Formula; Symmetry; System; Method; Remark; Result; measured
Zr₄SnC₂As; P6̄m2; -; r2SCAN+SOC; -; formation energy per atom -1.05 eV/atom; -
HgSc2Se4; P-42m; -; LDA; -; lowest zone-centre optic mode frequency (negative when imaginary) 17.99 1/cm; -
HfTiCu; I4mm; -; TM; -; "average DOS within approximately ±0.2 eV of the Fermi level 0.568 states/eV per atom; mean magnitude of the group velocity on the Fermi surface 3.188 10⁵ m/s"; -
CaLaSi₂; Cmcm; same cell size and shape as BaLaSi₂; PBEsol; -; electron-phonon resistivity at 300 K 49.7 μΩ·cm; -
MgTaZn; P4/nmm; -; PBEsol; -; lowest zone-centre optic mode frequency (negative when imaginary) 48.54 1/cm; -
VCr₇; I4/mmm; -; PBEsol; -; formation energy per atom -0.04 eV/atom; -
Ir₂Ag₃; R3̄m; -; PBEsol; -; formation energy per atom 0.29 eV/atom; -
MnCoNi₁₀; C2/m; -; LDA; -; "average DOS within approximately ±0.4 eV of the Fermi level 1.365 states/eV per atom; degree of spin polarisation around E_F -42.75 %; maximum local spin moment 3.070 μ_B"; -
Zn₂Cd₂SeS₃; P1; -; PET-OMAD-S+D3(BJ) (machine-learned potential); -; lowest zone-centre optic mode frequency (negative when imaginary) 46.44 1/cm; -
RbTcF₆; Fm3̄m; -; PBEsol; -; Poisson's ratio (Hill) 0.348; -
LaRu₂BGe₂; P4/mmm; -; PBEsol; -; formation energy per atom -0.59 eV/atom; -
BaSrCuO₂Se; I4/mmm; -; r2SCAN+rVV10; -; formation energy per atom -2.08 eV/atom; -
Ti2ZnSn; P4/mmm; -; HSE06; -; formation energy per atom -0.32 eV/atom; -
B20 RuGe; -; +0.5% uniaxial deformation along [110]; HSE06; -; theoretical minimum direct energy gap 0.719 eV; unstrained RuGe (B20 cubic, P213): band gap = 0.15 eV (ceramic, electrical resistivity)
SrCaCl₄; Cmmm; -; r²SCAN; -; m_e* 0.58 m0; -
HgPb2ICl3; Cm; -; MACE-MPA-0 (machine-learned potential); doubtful: it relaxed to a cell whose proportions differ from the given one's by over 8%; formation energy per atom -0.99 eV/atom; -
CuGaI₄; I4̄; same cell size and shape as CuAlI₄; TPSSh; -; theoretical band gap 2.49 eV; -
Ta₅Ni₂; I4/mmm; -; SevenNet-0 (machine-learned potential); without LO-TO splitting; highest optical phonon frequency at Γ 188 1/cm; -
BaCa₄Cd; P4/mmm; -; HSEsol; -; cell volume per atom 40.3 Å³/atom; -
Cu₂In₄SbPSe₄; C222; same cell size and shape as Cu₂In₄SbPTe₄; PBEsol; without LO-TO splitting; highest optical phonon frequency at Γ 250 1/cm; -
Sc2Pd2CuAu; Amm2; on the lattice of Sc2Pd2AgAu; PET-MAD-S 1.6 (machine-learned potential); -; lowest zone-centre optic mode frequency (negative when imaginary) 29.69 1/cm; -
TiCoPtGa; I-4m2; at 8 GPa; r²SCAN; without LO-TO splitting; highest optical phonon frequency at Γ 307 1/cm; -
Al3As2Sb; I-4m2; -4.5% biaxial strain in the (001) plane; r²SCAN; -; "E_strained − E_unstrained 37.34 meV/atom; average of the two in-plane principal stresses (tension taken as positive) -5.612 GPa"; -
Ga₃AlAsSb₃; Pmm2; -2.4% equibiaxial strain in (100); r²SCAN; -; "a 4.323 Å; b-axis length 8.328 Å; cell length c 5.862 Å; crystal density 5.322 g/cc; mean NN distance 2.529 Å; minimum distance from Ga to its nearest neighbors 2.448 Å"; -
K4ZnSb2; R-3m; -; PBEsol; doubtful; reciprocal of the direction-averaged inverse hole effective mass 1.622 m0; -
In₃Al₃NP₅; P3m1; +1% uniaxial deformation along [11̄00]; r²SCAN; -; "a 3.941 Å; cell length c 19.23 Å; crystal density 3.841 g/cc; mean NN distance 2.341 Å; minimum distance from N to its nearest neighbors 2.169 Å; d_max from N to its first coordination shell 2.352 Å"; -
TaNb₂Ru; F4̄3m; -; optB88-vdW; doubtful: it includes the strain energy of another functional's geometry; formation energy per atom -0.23 eV/atom; -
GaAl₃N₄; R3m; +2% equibiaxial strain in (0001); RS-DDH; -; theoretical minimum direct energy gap 4.748 eV; GaAl3N4 (alloy, P63mc): band gap = 5.2 eV (film, doped, 295 K, photoluminescence)
Nb; Fddd; +1.5% biaxial strain in the (010) plane; optB88-vdW; doubtful; E_strained − E_unstrained 4.138 meV/atom; -
SnSi₇; P4̄m2; -; TPSS; -; theoretical minimum direct energy gap 0.393 eV; -
CaPtWO6; P312; on the lattice of SrPtWO6; PET-OMAD-S (machine-learned potential); -; lowest zone-centre optic mode frequency (negative when imaginary) 105.0 1/cm; -
LiLa2NbO6; P21/c; -1% biaxial strain in the (001) plane; r²SCAN; -; "lowest zone-centre optic mode frequency (negative when imaginary) 74.10 1/cm; direction-averaged optical dielectric constant 4.612; long-wavelength index of refraction (isotropic average) 2.148"; -